DFT results

Task: estimate the PBEsol result for monoclinic ordered Mg0.25Zn0.75O (space group No. 8) (-1.2% biaxial strain in the (100) plane) (remark: without LO-TO splitting).
Answer: highest Γ-point phonon frequency 553 1/cm

Q: What does PBE+D3(BJ)+SOC give for NaCl-type silver iodide?
A: The ΔH_f is -0.37 eV per atom.
As measured, AgI (P63mc) has a formation enthalpy of -62 kJ/mol, or -0.32 eV per atom (at 298 K, from a thermochemical table).

Q: What does HSE06@PBE give for orthorhombic Ba2BiO6Ta (space group No. 25) (+1% uniaxial strain along [001])?
A: The calculated direct band gap is 3.386 eV.
In experiments on Ba2BiO6Ta (R-3), the band gap is 3.2 eV (film, 40 nm, optical absorption).

Q: What does MACE-MPA-0 (machine-learned potential) give for monoclinic CoGePtSi (space group No. 6)?
A: The V/N is 14.2 Å^3/atom.

Q: What does r2SCAN give for monoclinic HfMoSi4Zr2 (space group No. 6)?
A: The calculated band-gap energy is 0.00 eV.

Task: estimate the r2SCAN+D3(BJ)-ATM result for hexagonal ordered W0.5Mo0.5O2 (space group No. 187).
Answer: harmonic mean of the directional hole effective masses 0.529 m_e

Q: What does MACE-MPA-0 (machine-learned potential) give for ScBAs2 (space group P3m1) (remark: doubtful: it relaxed to a cell whose proportions differ from the given one's by over 8%)?
A: The ΔH_f is -0.12 eV per atom.

Task: estimate the r2SCAN result for Al3B5N8 (space group Imm2).
Answer: electron effective mass m* 0.58 m_e

Q: What does PBE give for CuSn4 (space group Ccce) (+1% biaxial strain in the (001) plane) (remark: doubtful)?
A: The density of states N(E) averaged over approximately E_F ± 0.2 eV is 0.434 states/eV per atom.

Q: What does PET-MAD-S 1.6 (machine-learned potential) give for orthorhombic Al2GaN3 (space group No. 36)?
A: The V/N is 10.7 Å^3/atom.

Task: estimate the PBE result for tetragonal AsCa2O6V (space group No. 87).
Answer: V/N 11.1 Å^3/atom

Q: What does rVV10 give for rhombohedral GeInSbTe4 (space group No. 160)?
A: The V/N is 31.6 Å^3/atom.

Task: estimate the PBE result for ScNbO4 (space group P-4m2).
Answer: harmonic mean of the directional hole effective masses 1.291 m_e

Q: What does r2SCAN give for layered perovskite potassium tetrafluoromanganate(II) (+0.75% uniaxial strain along [110])?
A: The magnetic moment is 0.00 Bohr magnetons per atom.

Q: What does PBEsol give for monoclinic ordered LiCl0.75Br0.25 (space group No. 12) (+2.4% biaxial strain in the (010) plane)?
A: The largest Li–ligand distance in the first coordination shell is 2.713 Å and the strain perpendicular to the (010) plane is -1.208 %.

Task: estimate the MACE-MPA-0 (machine-learned potential) result for tetragonal CGe2Mn2Pr (space group No. 123) (remark: without LO-TO splitting).
Answer: highest Γ-point phonon frequency 453 1/cm